DFT results

DFT (PBEsol) predicts that InSc2N3 in P-3m1 ((10-10) biaxial strain, ε = +1%) has a calculated smallest direct gap of 1.397 eV.

DFT (LDA) predicts that NiPt in P-6m2 (+2.4% uniaxial strain along [0001]) has a volume of 12.9 Å³/atom.

rev-vdW-DF2 predicts that a two-dimensional structure of SnSTe has a calculated band gap of 0.00 eV.

GFN1-xTB (tight binding) predicts that spinel CdGa2O4 in Fd-3m (+1% uniaxial strain along [110]) has a volume of 12.3 Å³/atom.

DFT (PBEsol) gives W2ZnMgO8 in P2 a volume of 11.0 Å³/atom.

PET-MAD-S 1.6 (machine-learned potential) gives Rb3Na2Br5 in I4/mmm (on the lattice of K3Na2Br5) a lowest optical phonon at the zone centre (negative if imaginary) of 19.71 cm⁻¹.

DFT (r2SCAN) gives a two-dimensional structure of MoWO6 (uniaxial Δa/a_0 = +1.2%, with a the shortest lattice vector) (remark: doubtful) an electron affinity of 7.06 eV.

DFT (PBE) gives ilmenite zinc metastannate a formation energy of -1.48 eV/atom.

hybrid DFT (HSE06) predicts that AlScY2O6 in P-6m2 has a calculated smallest direct gap of 4.903 eV.

PW91 predicts that a two-dimensional structure of Pt2HfSSe5 (uniaxial Δa/a_0 = -2%, with a the shortest lattice vector) (remark: doubtful) has an ionization potential of 5.40 eV.

PET-OMat-S (machine-learned potential) gives ZnV2O6 in C2 a volume of 14.6 Å³/atom. When ZnV2O6 (C2) is measured, the volume is 11.07 Å³/atom (diffraction).

DFT (PBEsol) predicts that Zn2CdMgO4 in P3m1 ((0001) biaxial strain, ε = -2.25%) has a volume of 12.6 Å³/atom.